Calculations on Ni4ZnO8 (R-3m, No. 166) with HSE (remark: not the ground state) yield a largest local magnetic moment (spin contribution) of 1.735 μB.

With r2SCAN+SOC, we obtain for silver substituting for zinc in TiAuZnGa (Pmmm, No. 47) (1 in 8) an electronic DOS in a window of about ±0.4 eV centered on the Fermi energy of 0.585 states/eV per atom.

With HSE, we obtain for La2AgF8 (C2/m) (remark: doubtful: it includes the strain energy of another functional's geometry) a ΔE_f of -3.35 eV per atom.

Calculations on the (010) surface plane of MgSbSe2I (C2/m, No. 12) (4.0 Å film) with HISS+SOC yield a conduction band minimum below the vacuum level of 3.71 eV.

Calculations on the (100) surface plane of SrS3 (Aea2, No. 41) (10.1 Å film) with HSE yield a conduction band minimum below the vacuum level of 2.98 eV.

With LDA, we obtain for neutral interstitial tin in Sr5Pd2Sn (Fmmm, No. 69) (32-atom cell) (remark: doubtful: a label or description may not fit the structure that was computed) an electronic DOS in a window of about ±0.4 eV centered on the Fermi energy of 0.554 states/eV per atom.

Calculations on the (0001) surface of Cu3In2 (P-3m1) (16.1 Å film) with HSE (remark: doubtful: it includes the strain energy of another functional's geometry) yield a surface energy of 1.08 J/m^2.

With mBJ, we obtain for molybdenum substituting for tin in SnS2 (Fd-3m, No. 227) (1 in 16) a total spin moment per cell of 2 μB and a largest local magnetic moment (spin contribution) of 1.634 μB.

Calculations on InGa4Sb5 (Imm2, No. 44) with HSE yield a calculated bandgap energy of 0.55 eV.

With r²SCAN, we obtain for Pb substituting for Ga (site 2 of 2) in Rh4CuZnGa2 (P4/mmm) (1 in 8) an a-axis lattice constant of 4.239 Å, a lattice constant c of 6.010 Å, an average distance from the dopant site to its 8 nearest neighbors of 2.675 Å and an atomic volume change ΔΩ/Ω_0 of 2.239 %.

With r²SCAN, we obtain for chlorine substituting for phosphorus (3-fold site) in Y2Ni12P7 (P-6, No. 174) (1 in 14) an a-axis lattice constant of 9.051 Å, a lattice constant c of 3.682 Å, an average distance from the dopant site to its 3 nearest neighbors of 2.431 Å and an atomic volume change ΔΩ/Ω_0 of 1.964 %.

With GGA-PBEsol, we obtain for the (001) surface plane of AuAg2Sn4 (C2/m, No. 12) (16.6 Å film) a work function of 4.22 eV.

Calculations on the (110) surface plane of WRhPt (Imm2, No. 44) (8.9 Å film) with BLYP yield an electronic DOS in a window of about ±0.2 eV centered on the Fermi energy of 0.896 states/eV per atom.

With GGA-PBEsol, we obtain for the (100) surface of Co2N (Pnnm) (4.2 Å film) (remark: doubtful: the average over energy may be far from the value at the Fermi level itself, and can even change the other way) an electronic DOS in a window of about ±0.2 eV centered on the Fermi energy of 1.226 states/eV per atom.

With HSE06+D3, we obtain for a two-dimensional crystal of SbAsTe3 (Pnma, No. 62) (3 layers) a conduction band minimum below the vacuum level of 4.05 eV.

With HSE, we obtain for Zr2Ta2MoC5 (Imm2, No. 44) an electronic DOS in a window of about ±0.2 eV centered on the Fermi energy of 0.250 states/eV per atom.

With HISS, we obtain for calcium substituting for strontium in Sr2MgAg3Bi4 (C222, No. 21) (1 in 6) an electronic DOS in a window of about ±0.4 eV centered on the Fermi energy of 0.107 states/eV per atom.

Calculations on phosphorus substituting for oxygen (site 1 of 4) in HfVO4 (C2/m, No. 12) (1 in 24) with r²SCAN yield an a-axis lattice constant of 13.10 Å, a lattice parameter b of 3.834 Å, a lattice constant c of 6.654 Å, an average distance from the dopant site to its 3 nearest neighbors of 2.404 Å and an atomic volume change ΔΩ/Ω_0 of 2.249 %.

Calculations on SrCaPt6Ga4 (P6/mmm, No. 191) with GGA-PBEsol (remark: doubtful) yield an electronic DOS in a window of about ±0.4 eV centered on the Fermi energy of 0.244 states/eV per atom.

With r²SCAN, we obtain for the (11-20) surface plane of Ge3Si2C (P3m1, No. 156) (9.2 Å film) an average distance from each atom to its closest neighbor of 2.169 Å, a distance between the top and bottom atomic planes of the slab of 8.648 Å and a min. internuclear distance of 1.858 Å.

Calculations on a neutral palladium vacancy in FePt6Pd (P4/mmm, No. 123) (32-atom cell) with r²SCAN (remark: doubtful) yield a total spin moment per cell of 19.85 μB.

Calculations on nickel substituting for manganese in Mn3Co (P63/mmc, No. 194) (1 in 18) with HSE yield a ΔE_sub of -1.91 eV.

Calculations on niobium substituting for zirconium in ZrNiCuSi2 (I-4m2, No. 119) (1 in 5) with GGA-PBEsol yield an electronic DOS in a window of about ±0.4 eV centered on the Fermi energy of 0.293 states/eV per atom.

With HSE, we obtain for CaZnO2 (Pnma, No. 62) a calculated E_g (direct) of 3.800 eV.

With HSE, we obtain for a neutral carbon interstitial in K3HfTa2O9 (P-3m1, No. 164) (45-atom cell) (remark: doubtful: the average over energy may be far from the value at the Fermi level itself, and can even change the other way) an electronic DOS in a window of about ±0.4 eV centered on the Fermi energy of 0.061 states/eV per atom.

With LDA, we obtain for V4GeSiN2 (P-6m2, No. 187) (remark: doubtful: it includes the strain energy of another functional's geometry) a ΔE_f of -1.03 eV per atom.

With LDA, we obtain for MgAg5Ga6 (C2/m, No. 12) (remark: doubtful: it includes the strain energy of another functional's geometry) a ΔE_f of -0.04 eV per atom.

Experiment gives undoped ScVO4 (I41/amd) an optical gap of 3.49 eV (77 K, lowest band of the luminescence excitation spectrum). Calculations on platinum substituting for vanadium in scheelite-type ScVO4 (I41/a, No. 88) (1 in 4) with SCAN+rVV10 yield a calculated largest gap near E_F of 1.082 eV and a calculated energy gap between occupied and unoccupied states of 0.259 eV.

Calculations on the (110) surface plane of MgLaCuZn (F-43m, No. 216) (7.3 Å film) with HSE yield a calculated bandgap energy of 0.00 eV.

Calculations on Ta5Si3N (P63/mcm, No. 193) with HSE yield an electronic DOS in a window of about ±0.4 eV centered on the Fermi energy of 0.283 states/eV per atom.

Calculations on a (010)-oriented film of Cu3GeO4 (about 11 Å thick (on the ordered crystal's own axes), with S for the outermost O) with GGA-PBEsol yield an electronic DOS in a window of about ±0.2 eV centered on the Fermi energy of 0.490 states/eV per atom, a spin polarization P close to the Fermi level of -33.51 % and a largest local magnetic moment (spin contribution) of 0.259 μB.

Calculations on molybdenum substituting for niobium in ZrNbAlC (P63mc, No. 186) (1 in 8) with r2SCAN+SOC yield an electronic DOS in a window of about ±0.4 eV centered on the Fermi energy of 0.353 states/eV per atom.